We ran PBEsol on ZnMn3La2Si4 in P-4m2 (no spin) (remark: doubtful) and found that its cell parameter along the c axis is 10.25 Å.

When K4Te3Se in Pm is calculated with r2SCAN (remark: doubtful), the electron effective mass is 0.84 m_0.

When Zn4Mg4S7Se in P3m1 (+3% biaxial strain in the (10-10) plane) is calculated with PBEsol, the volume per atom is 21.9 Å³ per atom.

When BAl4As4Sb in I-4m2 is calculated with r2SCAN, the volume per atom is 22.2 Å³ per atom.

When SnGeSe2 in C2/m is calculated with SCAN+rVV10, the volume per atom is 24.3 Å³ per atom.

We ran r2SCAN on AgKC2N2 in R-3m and found that its volume per atom is 23.1 Å³ per atom. When AgKC2N2 (P-31c) is measured, the volume is 23.02 Å³/atom (diffraction).

When Zn2Ge2PAs3 in P1 (+1% uniaxial strain along [100]) is calculated with r2SCAN, the distance from As to its farthest first-shell neighbor is 2.536 Å and the average strain perpendicular to the loading direction is -0.224 %.

We ran r²SCAN+D3(BJ) on Se in C2/c and found that its direction-averaged hole mass mh (harmonic mean) is 1.484 m_0. Experimentally, Se (trigonal, P3121) has a hole mass of 1.4 m_e (density-of-states).

We ran r2SCAN on GeSiO3 in Pm-3m (on the lattice of GeTiO3) and found that its theoretical bandgap energy is 1.48 eV.

When Ag2BaGeSSe3 in P1 is calculated with SevenNet-l3i5+D3(BJ) (machine-learned potential), the bulk modulus B is 38 GPa.

When Fe3MnN4 in P-43m is calculated with r2SCAN, the magnetic moment per atom is 0.32 μB/atom.

When MgZnCe in P63/mmc is calculated with HSE06, the magnetic moment per atom is 0.51 μB/atom.

We ran HSE06 on CuAuLi8 in I41/a (+1% biaxial strain in the (001) plane) and found that its electronic DOS in a window of about ±0.4 eV centered on the Fermi energy is 0.325 states/eV per atom.

We ran HLE17 on Al2CuNiCo in P3m1 and found that its electronic DOS in a window of about ±0.2 eV centered on the Fermi energy is 0.526 states/eV per atom.

When NbTa2Te4 in Pm is calculated with r2SCAN, the electronic DOS in a window of about ±0.4 eV centered on the Fermi energy is 0.388 states/eV per atom.

When Be4NaAs3 in P4/mmm is calculated with HSE06, the calculated density is 3.617 g cm⁻³, the mean NN distance is 2.389 Å, the lattice parameter a is 3.711 Å, the cell parameter along the c axis is 9.460 Å and the mean bond length between the Na site and its 20 nearest neighbours is 3.561 Å.